DFT results

r²SCAN+rVV10 predicts that S substituting for Se (next to 3 Sb) in Sn2Sb2Se5 (P-3m1) (20% S) has a calculated widest gap near the Fermi level of 0.393 eV and a calculated gap between filled and empty levels of 0.393 eV.
HSE gives a neutral Pt vacancy defect (7-fold site) in Pt5Nb4Ge5 (C2, monoclinic) (28-atom supercell) a calculated widest gap near the Fermi level of 0.945 eV and a calculated gap between filled and empty levels of 0.945 eV.
evGW@r²SCAN predicts that a neutral native Sn interstitial in SnMg4SiO8 (P3m1, trigonal) (42-atom supercell) has a calculated widest gap near the Fermi level of 4.721 eV and a calculated gap between filled and empty levels of 4.721 eV.
HSE predicts that Li substituting for Mg in MnMg2O3 (C2/m, monoclinic) (1/8 substitution) (remark: doubtful) has a calculated widest gap near the Fermi level of 2.137 eV.
HSE gives Ta substituting for Zr in ZrW2O8 (Pmn21) (1 in 4) a calculated widest gap near the Fermi level of 4.094 eV, a net spin moment of the cell of 1 μB and a largest spin moment on one atom of 0.447 μB. In the lab, undoped ZrW2O8 (P213) shows a band gap of 4.0 eV.
v2-sregTM gives HgPdTl2Cl6 (C2/m, monoclinic) a calculated widest gap near the Fermi level of 1.520 eV and a calculated gap between filled and empty levels of 1.520 eV.
HSE gives HgBa2S3 (Pnma, orthorhombic) a calculated widest gap near the Fermi level of 2.364 eV and a calculated gap between filled and empty levels of 2.364 eV.
DSH gives Ag substituting for Al in ScAlO3 perovskite (Pnma) (1 in 8) (remark: doubtful) a calculated widest gap near the Fermi level of 3.917 eV.
HSE gives S substituting for Te in BeTe (F-43m) (6.25% S) a calculated widest gap near the Fermi level of 2.616 eV and a calculated gap between filled and empty levels of 2.616 eV. In the lab, undoped BeTe (zincblende, F-43m) shows a band gap of 2.7 eV.
GGA-PBEsol predicts that Al8N7P (Cm) has a calculated widest gap near the Fermi level of 0.353 eV and a calculated gap between filled and empty levels of 0.353 eV.
mTASK gives the neutral Ar interstitial in NiSrTeO6 (P312, trigonal) (27-atom supercell) a calculated widest gap near the Fermi level of 1.477 eV and a calculated gap between filled and empty levels of 1.477 eV.
HSE predicts that a neutral P-on-In antisite defect (site 4 of 6) in Al2In6P7Sb (R3m, rhombohedral) (48-atom supercell) has a calculated widest gap near the Fermi level of 0.837 eV and a calculated gap between filled and empty levels of 0.837 eV.
DD-RSH-CAM predicts that Li substituting for Ge (site 2 of 2) in Ge2ZrTiO6 (R3m, rhombohedral) (1/6 substitution) has a calculated widest gap near the Fermi level of 1.809 eV, a calculated gap between filled and empty levels of 1.639 eV, a net spin moment of the cell of 1 μB and a largest spin moment on one atom of 0.390 μB.
TASK gives As substituting for Se in Sb2S2Se (R-3m, rhombohedral) (1/7 substitution) a calculated widest gap near the Fermi level of 1.113 eV and a calculated gap between filled and empty levels of 0.000 eV. Experimentally, Sb2S2Se (alloy, Pnma) has a band gap of 1.42 eV (film, optical transmission).
DD-RSH-CAM predicts that PtSn2Zr2S10 (P-3m1, trigonal) has a calculated widest gap near the Fermi level of 1.429 eV and a calculated gap between filled and empty levels of 1.429 eV.
DD-r²SCANH gives Bi substituting for Pt in platinum pernitride (PtN2) (Pa-3, cubic) (1/8 substitution) (remark: doubtful: the run may have ended in a false, metastable or unconverged electronic or spin state) a calculated widest gap near the Fermi level of 0.824 eV, a calculated gap between filled and empty levels of 0.000 eV, a net spin moment of the cell of 0.250 μB and a largest spin moment on one atom of 0.048 μB.